First-principles data

When AgHg2GaSeS3 (#8) is calculated with GW (G0W0 from HSE06), the theoretical E_gap is 1.06 eV.
When SnGe3C2 (#8) (pressurized to 2 GPa) is calculated with DFT (r2SCAN) (remark: without LO-TO splitting), the highest Γ-point phonon frequency is 979 1/cm.
We ran DFT (r2SCAN) on CaCo2Si2 (#139) (constrained to the CaAg2Si2 lattice) and found that its density of states within about 0.2 eV of the Fermi energy is 0.507 states/eV per atom, its spin polarisation near the Fermi level is -0.55 %, its largest atomic spin magnetic moment is 0.868 μB, its orientationally averaged unscreened plasma frequency is 4.458 eV, its basal-plane Drude plasma energy ħω_p is 4.873 eV and its bare c-axis plasma frequency ω_p,c is 3.485 eV.
We ran hybrid DFT (HSE06) on trigonal Li2ZrF6 and found that its theoretical E_gap is 9.04 eV.
We ran DFT (r2SCAN) on ZnSn5 (#65) (remark: doubtful: it relaxed to a cell whose proportions differ from the given one's by over 8%) and found that its density of states within about 0.2 eV of the Fermi energy is 0.473 states/eV per atom.
We ran DFT (r2SCAN) on V3GaO6 (#146) and found that its volume is 10.0 Å³/atom.
When Pt4Si3Ge5 (#215) is calculated with optB88-vdW, the density of states within about 0.4 eV of the Fermi energy is 0.385 states/eV per atom and the highest Γ-point phonon frequency of the simulation cell is 282.6 1/cm.
When Y3AsTe2 (P-3m1) (+0.75% biaxial strain in the (0001) plane) is calculated with HISS+SOC, the volume is 27.6 Å³/atom.
We ran DFT (r2SCAN) on CdZnHg2STe3 (#38) (-0.8% biaxial strain parallel to (001)) and found that its lattice parameter a is 4.406 Å, its b is 8.825 Å, its cell parameter along the c axis is 12.71 Å, its ρ is 6.675 g/cm³, its mean NN distance is 2.609 Å and its minimum distance from Te to its nearest neighbors is 2.611 Å.
We ran MACE-MPA-0 (machine-learned potential) on CaLa2CrO6 (#148) and found that its volume is 13.6 Å³/atom.
We ran HSE06+BSE on Ba4HfSnO8 (#65) and found that its refractive index at λ = 589 nm from the Bethe–Salpeter equation is 2.125.
When Ga2SbAs (#8) is calculated with DFT (LDA), the volume is 24.9 Å³/atom.
We ran rVV10 on VTi2S3Se3 (#156) and found that its C13 is 16.12 GPa, its C33 is 46.42 GPa, its C44 is 13.45 GPa, its largest atomic spin magnetic moment is 0.870 μB and its ν_H is 0.238.
When Li7TaO6 (#146) (ε_[0001] = -1.2%, uniaxial) is calculated with r2SCAN+D3(BJ)-ATM, the theoretical E_gap is 5.01 eV.
When NbMo2RuN4 (P3m1) is calculated with DFT (r2SCAN), the E_f is -0.44 eV per atom.
We ran DFT-PBEsol on SnPb2SiO8 (#12) (remark: doubtful: the gap is so narrow that the bands may be crossed or inverted) and found that its theoretical E_gap is 0.09 eV.
We ran DFT (r2SCAN) on NbNi4Al5 (P4/mmm) and found that its volume is 12.7 Å³/atom.
When WMo3Se8 (#187) (ε_[11-20] = +0.75%, uniaxial) is calculated with HSE06+D3(BJ), the theoretical direct band gap is 1.860 eV, the strain energy is 0.698 meV/atom and the uniaxial normal stress (compression negative) is 1.556 GPa.
When YTiPdCu (#216) is calculated with WC, the net spin moment is 0.23 μB/atom.
When Y4SbS3 (I4/mmm) is calculated with optB88-vdW, the E_f is -2.04 eV per atom.
We ran hybrid DFT (HSE06) on TaNi5 (#65) (remark: without LO-TO splitting) and found that its highest Γ-point phonon frequency is 268 1/cm.
We ran r2SCAN+rVV10 on ZrGeO4 (#141) (-0.5% biaxial strain parallel to (001)) and found that its theoretical E_gap is 5.11 eV.
When Sc3Cu2Zn (#123) is calculated with PET-OMat-S (machine-learned potential) (remark: without LO-TO splitting), the highest Γ-point phonon frequency is 217 1/cm.
We ran B3PW91 on Cu2ZnSiSe2Te2 (#5) and found that its theoretical E_gap is 1.62 eV.
When Sc2SeTe2 (#166) ([1-100]–[11-20] shear strain: +2.25%) is calculated with r2SCAN+rVV10, the lowest ω_opt(Γ) (< 0 if imaginary) is 53.12 1/cm.
When TiMnRhSn (#216) (constrained to the TiMnCoSn lattice) is calculated with DFT (r2SCAN), the lowest ω_opt(Γ) (< 0 if imaginary) is 243.7 1/cm.
When InN (P63mc) is measured, the volume is 15.39 Å³/atom (diffraction). When InN (F-43m) is calculated with DFT (LDA), the volume is 15.0 Å³/atom.
When Ba2SrSb2 (#164) (constrained to the Ba2SrBi2 lattice) is calculated with DFT (r2SCAN), the theoretical E_gap is 0.66 eV.
We ran vdW-DF on NbCu2 (P6/mmm) and found that its density of states within about 0.4 eV of the Fermi energy is 0.408 states/eV per atom.
When Al4BAs5 (#160) is calculated with hybrid DFT (HSE06), the theoretical direct band gap is 1.149 eV.
In the lab, unstrained KH (Fm-3m) shows a refractive index of 1.453 (at 589 nm, 298 K). We ran r2SCAN+D4 on B2 KH (+1.2% biaxial strain parallel to (001)) and found that its lowest ω_opt(Γ) (< 0 if imaginary) is 424.9 1/cm, its average ε_∞ is 2.889, its orientationally averaged refractive index in the long-wavelength limit is 1.700 and its signed birefringence (n_ε − n_ω) is -0.004.
We ran SevenNet-0 (machine-learned potential) on Y2ZnTiO6 (#148) and found that its E_f is -2.96 eV per atom.